Simulation summary

Ga2NP in P-4m2, #115; PET-OMAD-S (machine-learned potential); shear modulus (Hill average) 65.31 GPa; Young's modulus (Hill average) 164.6 GPa; highest zone-centre vibration of the computed cell 512.3 cm⁻¹; energy of mixing from GaP and GaN in the F-43m structure 211.4 meV/atom; Poisson's ratio (Hill average) 0.260; longitudinal speed of sound in a polycrystal 6.357 km/s
GeSiW in I4mm, #107; revPBE; density of states within about 0.2 eV of the Fermi level 0.182 states/eV per atom; mean Fermi velocity 4.679 10⁵ m/s
LiORb in P4/nmm, #129; r²SCAN (remark: doubtful: it includes the strain energy of another functional's geometry); energy of formation -1.48 eV/atom
GaInN2 in P-4m2, #115, -2.4% uniaxial strain along [001]; GGA-PBEsol; elastic constant C33 206.0 GPa; elastic constant C44 105.6 GPa; energy relative to the unstrained cell 2.870 meV/atom; Poisson's ratio (Hill average) 0.306; longitudinal speed of sound in a polycrystal 6.234 km/s; transverse speed of sound in a polycrystal 3.295 km/s
LiS2Sc in R-3m, #166, +0.75% uniaxial strain along [1-100]; GGA-PBEsol; longitudinal speed of sound in a polycrystal 6.329 km/s; transverse speed of sound in a polycrystal 3.773 km/s; elastic Debye temperature 480.6 K
antifluorite Li2Te in Fm-3m, #225; PET-OMAD-S (machine-learned potential); volume 22.3 Å³/atom; vs experiment: volume 22.93 Å³/atom (diffraction)
AlN; GGA-PBEsol; volume 10.5 Å³/atom; vs experiment: volume 10.43 Å³/atom (diffraction)
blue gold (AuIn2), +2% uniaxial strain along [110]; r²SCAN; volume 23.8 Å³/atom; vs experiment: unstrained AuIn2 (Fm-3m): volume 22.91 Å³/atom (diffraction)
GeSi in P-3m1, #164, +1.2% uniaxial strain along [0001]; rSCAN; volume 21.6 Å³/atom
Al2PSb in P-4m2, #115; LAK; volume 25.4 Å³/atom
TaNbW2 in P4/mmm; GGA-PBE; volume 17.0 Å³/atom
rock-salt SbSc in Fm-3m, #225, at 4.5 GPa; GGA-PBEsol; elastic constant C44 21.76 GPa; Poisson's ratio (Hill average) 0.302; longitudinal speed of sound in a polycrystal 4.907 km/s; transverse speed of sound in a polycrystal 2.614 km/s; elastic Debye temperature 305.0 K
gamma-TiAl in P4/mmm; MACE-MPA-0 (machine-learned potential); bulk modulus 125 GPa; vs experiment: TiAl (γ, P4/mmm): bulk modulus 111 GPa
N2SrZn2 in P-3m1, #164; GGA-PBE; shear modulus (Hill average) 74.53 GPa; Young's modulus (Hill average) 182.2 GPa; elastic constant C11 203.7 GPa; elastic constant C12 48.28 GPa; elastic constant C13 68.44 GPa
InN, at 15 GPa; HSE06+D3(BJ); calculated smallest direct gap 1.108 eV; vs experiment: InN (wurtzite, P63mc) at ambient pressure: band gap 0.69 eV (298 K)
GeMgO3 in R-3c, #167; GGA-PBEsol; volume 10.8 Å³/atom; vs experiment: GeMgO3 (C2/c): volume 10.88 Å³/atom (293 K, diffraction)